Calculated properties

* tetragonal Rb2ZnO2 (I4/mmm): PBE volume 24 Å³ per atom [expt.: Rb2ZnO2 (P21/c): volume = 21.15 Å³/atom (diffraction)]
* monoclinic CoFeF6 (P2/m): r2SCAN+U net moment 0.0 μB per atom
* orthorhombic ErPdB4 (Pmma): r2SCAN density 8.10 g/cm³, states at Fermi level 0.205 per eV per atom
* hexagonal HfTcP (P-62m): r2SCAN volume 15 Å³ per atom
* rhombohedral ScVF6 (R-3): r2SCAN+U density 3.10 g/cm³, energy above competing phases 2 meV/atom
* rhombohedral Gd4CN2Se (R-3m): r2SCAN (remark: the magnetic order is undecided) net moment 0.0 μB per atom
* tetragonal Mn3Zn2 (P4/mmm): r2SCAN volume 14 Å³ per atom
* Ru2SiP (Pmn21): r2SCAN volume 13 Å³ per atom